crystal, symmetry, case, functional, remark, result, measured
ZrHf3Al2N2, P3m1, "Ga substituting for Al (next to 6 Al and 6 Hf), 25% Ga", PBEsol, -, density of states within about 0.4 eV of the Fermi level 0.337 states/eV per atom, -
tetragonal Pb₅S₄Te, I4/m, "(110)-oriented surface, 20.1 Å film", PBE, -, electron affinity 3.64 eV, -
monoclinic strontium calcium oxide (SrCa₃O₄), C2/m, -, PBE+D3, -, hole mass (harmonic mean over directions) 0.841 m_e, -
YSc3In2P3N3, C2/m, -, PBEsol, doubtful: the cell and its end members may not have kept one structure, energy of mixing from YSc3In2N6 and YSc3In2P6 in the C2/m structure 232.6 meV/atom, -
δ-AuSn, P63/mmc, "(10-10) surface, 3.8 Å film", PBE, -, work function 4.19 eV, -
rhombohedral GeSe, R3m, "(11-20) surface, 11.7 Å film", PBE, -, calculated smallest direct gap 0.744 eV, "bulk GeSe (Pnma): smallest direct gap 1.15 eV (single crystal, room-temperature absorption)"
Nb2AsP, Pc, -, PBEsol, -, density 7.412 g/cm³; mean distance to the nearest neighbour 2.544 Å; lattice constant a 4.782 Å; lattice constant b 4.782 Å; lattice constant c 6.196 Å; β of the conventional cell 112.7 °, -
orthorhombic tantalum tungsten nitride (TaWN₂), Imm2, "(100)-oriented surface, 4.4 Å film", r²SCAN, -, surface energy 2.85 J/m², -
trigonal gold indium telluride (AuInTe₂), P3m1, "(11-20)-oriented surface, 4.5 Å film", LDA, -, ionization potential 5.29 eV, -
rhombohedral MoS₂, -, "sheet, 5 layers", PBE+D3(BJ), -, cleavage energy 0.55 J/m², -
monoclinic zirconium titanium nitride (ZrTi₄N₅), C2/m, "neutral Zr-on-Ti antisite (site 1 of 2), 30-atom cell", PBEsol, -, density of states within about 0.4 eV of the Fermi level 0.396 states/eV per atom, -
monoclinic SnGeSi₄N₈, Pm, "neutral N-site vacancy (site 3 of 8), 28-atom cell", PBE, doubtful, net spin moment of the cell 0.497 μB; largest spin moment on one atom 0.060 μB, -
hexagonal tantalum niobium nitride (TaNb₅N₆), P-6, -, PBEsol, -, density 9.023 g/cm³; mean distance to the nearest neighbour 2.072 Å; lattice constant a 5.182 Å; lattice constant c 5.772 Å; mean distance from Ta to its 3 nearest neighbours 2.147 Å; mean distance from Nb to its 3 nearest neighbours 2.105 Å, -
cubic indium gallium bromide (In₃GaBr₃), Pm-3m, "Ga-site Sn, 1 in 4", AM05, doubtful: it includes the strain energy of another functional's geometry, substitution energy -0.65 eV, -
monoclinic hafnium titanium oxide (HfTiO₄), C2/m, "Hf-site Ta, 1 in 6", PBEsol, -, calculated widest gap near the Fermi level 2.744 eV; calculated gap between filled and empty levels 0.000 eV, "HfTiO4 (orthorhombic, Pbcn): optical gap 3.42 eV (nanostructure, nanocrystalline sputtered film, allowed indirect transition, optical transmission)"
tetragonal HfSi₅N₈, I-4, "neutral Li in an interstitial position, 28-atom cell, from the pure elements", r²SCAN, -, defect formation energy 3.24 eV, -
tetragonal Pb₂SnSe₂Te, I4/mmm, "(110)-oriented surface, 12.2 Å film", r²SCAN, -, calculated band gap 0.43 eV, -
W₂SnMoS₆Se₂, -, sheet, r²SCAN, -, density of states within about 0.4 eV of the Fermi level 0.348 states/eV per atom, -
monoclinic magnesium cadmium zinc oxide (MgCdZnO₃), P2₁/m, "neutral interstitial O, 24-atom cell", r²SCAN, -, calculated widest gap near the Fermi level 1.717 eV; calculated gap between filled and empty levels 1.717 eV, -
ZrSn2S5Se, P3m1, "P substituting for Se, 1 in 4", r2SCAN+D3(BJ)-ATM, "doubtful: the moment doesn't fit the electron count, so bands are partly filled on this k-mesh", calculated widest gap near the Fermi level 0.552 eV; calculated gap between filled and empty levels 0.000 eV, -
trigonal intermetallic Pt₂CuAl₆, P-3m1, "(10-10)-oriented surface, 7.2 Å film", PBEsol, -, density of states within about 0.2 eV of the Fermi level 0.442 states/eV per atom, -
monoclinic tantalum manganese germanide (TaMnGe₄), C2/m, "(100)-oriented surface, 4.1 Å film", PBEsol, -, density of states within about 0.2 eV of the Fermi level 0.798 states/eV per atom; spin polarisation near the Fermi level -3.72 %; largest spin moment on one atom 2.591 μB, -
HfGeO4, Cmmm, "(100) surface, 16.5 Å film", HSE06@PBE, -, calculated smallest direct gap 2.561 eV, -
tetragonal Zr₃GeO₈, I-42m, "Zr-site vanadium (4-fold site), 8.33% V", PBEsol, -, net spin moment of the cell 1 μB; largest spin moment on one atom 0.913 μB, -
InGaBi2, P42/nmc, "(001) surface, 4.9 Å film", PW91, -, work function 4.40 eV, -
MgTa2O6, P42/mnm, -, PBEsol, -, lattice constant a 4.728 Å; lattice constant c 9.182 Å, "a = 4.714, c = 9.204 Å (300 K, powder X-ray diffraction)"
orthorhombic NiSi, Pnma, "(001)-oriented surface, 5.6 Å film", SevenNet-l3i5 (machine-learned potential), -, surface energy 1.75 J/m², -
SnSi5Ge3C3, Cm, -, PBE, -, density of states within about 0.4 eV of the Fermi level 0.098 states/eV per atom; energy of mixing from SnSi5Ge6 and SnSi5C6 in the Cm structure 307.6 meV/atom, -
trigonal intermetallic Co₂NiCu₂, P3m1, "Cu-site Li (site 4 of 4), 8.33% Li", PBEsol, doubtful, density of states within about 0.4 eV of the Fermi level 0.850 states/eV per atom; spin polarisation near the Fermi level -54.50 %; net spin moment of the cell 22.43 μB, -
Ba3P, P-31m, "La substituting for Ba, 1 in 18", r²SCAN, -, substitution energy 0.44 eV, -
tetragonal strontium cobalt arsenide (SrCo₂As₂), I4/mmm, "(101)-oriented surface, 7.5 Å film", RPBE, -, net moment 0.00 μB per atom, -
ZrTi2N3, P-3m1, "(10-10) surface, 5.4 Å film", rev-vdW-DF2, doubtful: it includes the strain energy of another functional's geometry, surface energy 3.00 J/m², -